Simulation summary

Compound; Symmetry; Case; Method; Remark; Result; observed
GeSe6Sn2; #162; 2D slab, layer number N = 1; SevenNet-0+D3(BJ) (machine-learned potential); -; heat of formation -0.29 eV per atom; -
Pd2GeSi; Pmc21; -; MACE-MPA-0 (machine-learned potential); -; "G_VRH 49.78 GPa; Hill-averaged Young's modulus 131.6 GPa; ν_VRH 0.322; polycrystalline P-wave velocity 4.757 km/s; aggregate shear-wave velocity VS 2.436 km/s; elastic Debye temperature θD 325.7 K"; -
HfZrSnS6; -; sheet; HSE06@PBE; -; CBM depth below vacuum 5.58 eV; -
AlBN2; -; (11-20) film, about 7 Å thick (on the ordered crystal's own axes), with Ga for the outermost Al; PBEsol; -; valence band maximum below the vacuum level 5.21 eV; -
CuTh2; -; (101) surface slab, around 9 angstroms thick, outermost copper swapped out for zinc; LDA; -; work function 3.61 eV; -
AlAsGa2Sb2; #44; (100) surface plane, 8.5 Å thick film; PBE; -; CBM depth below vacuum 4.13 eV; -
ferroelectric orthorhombic O2Zr; -; (100) surface plane, 10.6 Å thick film; PBE; -; valence band maximum below the vacuum level 7.08 eV; -
Al2BiNi12Sb; #42; Ga-on-Al substitution, 1 out of 4; PBEsol; -; substitution energy 0.45 eV; -
HO2Sc; #36; 2D slab, 2 monolayers; r2SCAN+D3(BJ); -; harmonic mean of the directional hole effective masses 0.746 m0; -
Al3As4GaIn2Sb2; #8; -; LDA; -; harmonic mean of the directional hole effective masses 0.069 m0; -
S2W; #31; 2D slab, layer number N = 1; PBE+D3(BJ); -; near-Fermi-level density of states (DOS, window half-width ≈ 0.2 eV) 0.215 states/eV per atom; -
C40 NbSi2; -; -; r2SCAN; -; near-Fermi-level density of states (DOS, window half-width ≈ 0.2 eV) 0.337 states/eV per atom; -
AlGaS3; #9; (010) surface plane, 6.4 Å thick film; r2SCAN; -; surface energy σ 0.50 J m⁻²; -
GaAl5N3As3; P3m1; neutral N interstitial, 48-atom cell, from the pure elements; PBEsol; -; energy of formation 1.97 eV; -
C15 ZrMo2; Fd-3m; neutral Zr vacancy, 24-atom cell, Mo-rich; PET-OMAD-S (machine-learned potential); -; energy of formation 4.48 eV; -
Hf6S10SeTe; -; 2D slab; r2SCAN; -; CBM depth below vacuum 5.00 eV; -
ZrNb2Ga9; C2/m; -; PBE; -; near-Fermi-level density of states (DOS, window half-width ≈ 0.4 eV) 0.227 states/eV per atom; -
AlGaN4Y2; #8; -; PBEsol; -; "harmonic mean of the directional hole effective masses 3.250 m0; frequency of the highest optical mode at Γ in the computed cell 693.2 cm^-1"; -
Cd2Se2TeZn; #156; -; revTPSS; -; "computed largest energy gap near the Fermi level 0.746 eV; computed highest occupied to lowest unoccupied eigenvalue gap 0.746 eV"; -
MnPS3; #12; -; HSE06; not the ground state; net spin moment 1.00 μB/atom; -
Cd3SSe2; #44; (010) surface plane, 6.4 Å thick film; r2SCAN; -; CBM depth below vacuum 3.95 eV; -
Ru2Al3; I4/mmm; (001) surface, 14.3 Å film; LDA (VWN); doubtful; near-Fermi-level density of states (DOS, window half-width ≈ 0.2 eV) 0.210 states/eV per atom; -
α-GeSe; -; 2D slab, layer number N = 1; HSE06@PBE; -; computed direct gap Eg,dir 1.604 eV; GeSe (Pnma): smallest direct gap 1.52 eV (nanostructure, 4 layers, diffuse reflectance)
Sn3Ge2SiN8; Pm; C substituting for N (site 8 of 8), 6.25% C; PW91; -; "total magnetic moment per cell 1 μB; maximum atom-resolved spin moment 0.563 μB"; -